First-principles data

P2TeO8 in Pnnm, +3% biaxial strain in the (001) plane
functional: PET-OMAD-S (machine-learned potential)
total energy per atom referenced to zero strain: 4.551 meV/atom
mean in-plane stress (negative in compression): 1.655 GPa

Rb₂Bi₂Co₂O₇ in C2/m
functional: r2SCAN meta-GGA
max. atomic spin moment m_s: 2.870 μB

Hf₂Zr₃O₁₀ in C2/m, +1.5% shear, axes [001] and [010]
functional: GGA-PBEsol
remark: doubtful
m_h* (harmonic average over directions): 0.705 m0

Li3Al2 in R-3m, +1.2% biaxial strain in the (11-20) plane
functional: MACE-MPA-0 (machine-learned potential)
cell volume per atom: 16.2 Å3/atom

SnO in Pmn2₁
functional: PBE+D3(BJ)
cell volume per atom: 18.5 Å3/atom
experiment: SnO (P4/nmm): volume = 18.13 Å³/atom (296 K, diffraction)

SiGe in Cm, biaxially strained by +3% in the (001) plane
functional: GGA-PBE
cell volume per atom: 23.2 Å3/atom

MgPb in P4/mmm
functional: DFT-LDA
remark: doubtful
lowest Γ-point phonon frequency excluding acoustic modes (imaginary reported as negative): 155.9 cm-1

B₄P₂AsSb in Pmm2, uniaxial strain ε = -1% along [001]
functional: MACE-MPA-0 (machine-learned potential)
cell volume per atom: 13.8 Å3/atom